Ag2PS3 (P21/c): calculated and measured properties

Volume. Measurements give 20.92 Å³/atom (diffraction). Calculations give 20.61 Å³/atom with r2SCAN+rVV10 and 21.48 Å³/atom with r2SCAN.